Computed values

Compound  Space group  System  Theory  Remark  Result  observed
Ba2HfZrO6  Fm-3m  -3% biaxial strain in the (001) plane  DFT (PBE)  -  electron band mass 0.45 m_e  -
Zn6Cu2CO  P4/mmm  -  DFT (PBE)  doubtful  density 6.459 g/cm3; unit cell dimension c 8.526 Å  -
orthorhombic GeO4Sn  Cmmm  -  DFT (PBEsol)  -  V/N 10.8 A^3/atom  -
ZnGa2S2Se2  Cmm2  -  DFT (r2SCAN)  doubtful: it includes the strain energy of another functional's geometry  enthalpy of formation -0.81 eV per atom  -
Ni3Sn2Bi2  Cm  +3% uniaxial strain along [100], other dimensions held  DFT (PBE)  -  DOS within ~0.2 eV of EF 0.542 states/eV per atom; E(ε) − E(0) 7.383 meV/atom; uniaxial normal stress (compression negative) 3.519 GPa  -
monoclinic InO7ScSi2  C2  -  MACE-MPA-0 (machine-learned potential)  -  VRH shear modulus G 64.73 GPa; VRH-averaged elastic modulus E 169.8 GPa  -
cubic Sn (tin)  Pm-3m  at 4 GPa  PET-OMat-S (machine-learned potential)  -  V/N 27.2 A^3/atom  Sn (I41/amd) at ambient pressure: volume 27.05 Å³/atom (diffraction)
Al4Sb3As  P-43m  on the lattice of Ga4Sb3As  LAK  -  theoretical band-gap energy 1.27 eV  -